defect zinc-blende Si3P4 / HSE06+D3(BJ) / calculated min. direct gap: 1.123 eV
MgAgInSe2S (space group P1), P1 site ordering, fraction of unlike pairs = 56% / r²SCAN / E_form: -0.86 eV per atom
MgTiCl6 (space group P3) / r²SCAN / mean atomic volume: 23.8 Å3/atom
Sr5CaO6 (strontium calcium oxide) (space group C2/m) / MACE-MPA-0 (machine-learned potential) (remark: without LO-TO splitting) / highest Γ-point phonon frequency: 417 cm⁻¹
TlGaCl6 (thallium gallium chloride) (space group C2) / LDA / mean atomic volume: 23.8 Å3/atom
intermetallic Nb3Al2Mo4 (space group P-3m1) / MACE-MPA-0 (machine-learned potential) / incompressibility: 195 GPa
intermetallic RbNaPb2Bi2 (space group P3m1) / r²SCAN / E_form: -0.31 eV per atom
Nb4AgAlC2 (niobium silver aluminum carbide) (space group P-6m2) / r²SCAN / density of states within about 0.2 eV of the Fermi energy: 0.461 states/eV per atom
Sn5Pb3Si2 (tin lead silicide) (space group Imm2) / r²SCAN / density of states within about 0.2 eV of the Fermi energy: 0.119 states/eV per atom
FePtSi (iron platinum silicide) (space group P6_3/mmc) / PBEsol / E_form: -0.41 eV per atom
Rh4NiAl5 (space group P4/mmm), on the lattice of Co4NiAl5 / PBEsol / density of states within about 0.2 eV of the Fermi energy: 0.324 states/eV per atom
AgLiIn2Te4 (silver lithium indium telluride) (space group Fmm2) / HSE06 (remark: doubtful: it includes the strain energy of another functional's geometry) / configurational energy (I-4 ordering taken as zero): 10.30 meV per atom
ZnCdTe2 (zinc cadmium telluride) (space group P-4m2) / r²SCAN / average electron effective mass: 0.10 mₑ
orthorhombic silver aluminium oxide, biaxially strained by -1% in the (001) plane / PBEsol / 50th-percentile optical transition energy: 7.204 eV / strain energy per atom: 1.371 meV per atom / ⟨σ∥⟩ (tension positive): -1.548 GPa
LaGd5IrSe2 (space group Amm2) / r²SCAN / magnetic moment per atom: 4.48 Bohr magnetons per atom
In8As7Sb (space group P-4m2) / GFN1-xTB (tight binding) / mean atomic volume: 28.9 Å3/atom
manganous oxide (space group R-3m), biaxially strained by -3.6% in the (0001) plane / rigid-ion Morse (force field) / maximum zone-centre vibrational frequency of the computational cell: 640.3 cm⁻¹
Pb3ZnSSe3 (space group Cm) / MACE-MPA-0 (machine-learned potential) / incompressibility: 21 GPa
W2Mo2Se3Te5 (space group P3m1), biaxially strained by -3% in the (0001) plane / r2SCAN+rVV10 / strain energy per atom: 25.95 meV per atom / ⟨σ∥⟩ (tension positive): -6.055 GPa
Hf4BC3 (space group Pm-3m) / r²SCAN / density of states within about 0.2 eV of the Fermi energy: 0.253 states/eV per atom / VRH shear modulus G: 163.3 GPa / Hill Young's modulus EH: 396.6 GPa / elastic stiffness coefficient c11: 475.6 GPa / elastic stiffness coefficient c12: 109.0 GPa / elastic stiffness coefficient c44: 151.2 GPa
calcium thioaluminate (space group I422) / r²SCAN / density: 2.396 g/cm^3 / mean distance to the closest neighbouring atom: 2.371 angstrom / cell length a: 7.239 angstrom / c-axis length: 5.878 angstrom / average Al-site bond length (4 nearest neighbors): 2.254 angstrom
intermetallic WCo2 (space group C2/m) / r²SCAN / mean atomic volume: 11.9 Å3/atom
CuIr7 (space group Fm-3m) / r²SCAN / density of states within about 0.2 eV of the Fermi energy: 1.280 states/eV per atom
Pr2ZnSi (space group P4/mmm) / HSE06 / magnetic moment per atom: 1.12 Bohr magnetons per atom
ZrP2O6F2 (space group P-3m1) / r²SCAN (remark: doubtful: it includes the strain energy of another functional's geometry) / E_form: -2.89 eV per atom
UMn2Ge2 (uranium manganese germanide) (space group I4/mmm) / HISS / magnetic moment per atom: 2.25 Bohr magnetons per atom; vs experimental value: net moment 1.2 μB/atom (roughly, at a low temperature, by pulsed-field magnetisation, on a single crystal)
MnFe6Co (space group P4/mmm), +0.75% uniaxial strain along [001] / PBEsol / density of states within about 0.2 eV of the Fermi energy: 1.010 states/eV per atom / spin polarization around the Fermi energy: 33.11 % / maximum spin magnetic moment on a single atom: 2.270 μB / strain energy per atom: 0.296 meV per atom / uniaxial stress σ (positive in tension): 1.271 GPa
V3Cr4 (space group R-3), -0.5% uniaxial strain along [0001] / MACE-MPA-0 (machine-learned potential) / mean atomic volume: 12.4 Å3/atom
intermetallic La2Pd2Ag (space group Cmmm), biaxially strained by -1% in the (001) plane / CHGNet 0.3.0 (machine-learned potential) / mean atomic volume: 24.8 Å3/atom
silicon(IV) selenide (space group P-3m1), [11-20] axis strained uniaxially by -1% / rev-vdW-DF2 (remark: doubtful: the gap is so narrow that the bands may be inverted) / harmonic mean of the directional hole effective masses: 0.356 mₑ
foordite (tin niobate), [100] axis strained uniaxially by -1.2% / r²SCAN / harmonic mean of the directional hole effective masses: 0.924 mₑ / strain energy per atom: 0.986 meV per atom / uniaxial stress σ (positive in tension): -1.750 GPa
TaW7 (space group C2/m) / PET-MAD-S 1.6 (machine-learned potential) / E_form: -0.04 eV per atom